First-principles data

PBEsol0 run on Ga4SiGe3O14 in R-3m finished: calculated band gap = 3.46 eV
r²SCAN+D3(BJ) run on H2Mg2O3 in P-3m1 finished: lowest optical phonon at the zone centre (negative if imaginary) = 153.1 cm⁻¹
DFT-r2SCAN run on Cu3Sn in P63/mmc, no. 194, biaxial ε_∥ = +1%, (0001) plane finished: volume = 14.2 Å³ per atom [observed: unstrained Cu3Sn (Cmcm): volume = 14.29 Å³/atom (293 K, diffraction)]
rev-vdW-DF2 run on AuPd2Al4 in Cmmm finished: volume = 16.1 Å³ per atom
OFR2 run on Cd2HgZnSe2S2 in Pmm2, no. 25 finished: mean electron effective mass = 0.07 electron masses
PBEsol on HSE06 bands with spin–orbit coupling run on 2H-aluminum monophosphide, biaxial ε_∥ = +1%, (0001) plane finished: electron mobility at 300 K (mean over directions) = 317.2 cm²/(V s), electron mobility at 300 K (in the strained plane, on average) = 410.8 cm²/(V s), electron mobility at 300 K (normal to the strained plane) = 129.9 cm²/(V s), hole mobility at 300 K (mean over directions) = 94.07 cm²/(V s), hole mobility at 300 K (in the strained plane, on average) = 93.42 cm²/(V s), hole mobility at 300 K (normal to the strained plane) = 95.37 cm²/(V s) [observed: unstrained AlP (zincblende, F-43m): electron mobility = 80 cm²/(V s) (300 K, high purity)]
SCAN+rVV10 run on Ca2HfZrSbP3 in Pm, no. 6, at 4 GPa finished: density of states within about 0.2 eV of the Fermi level = 0.158 states/eV per atom
vdW-DF run on RbPtO6I in P312, no. 149, biaxial ε_∥ = -1.6%, (11-20) plane finished: calculated band gap = 0.91 eV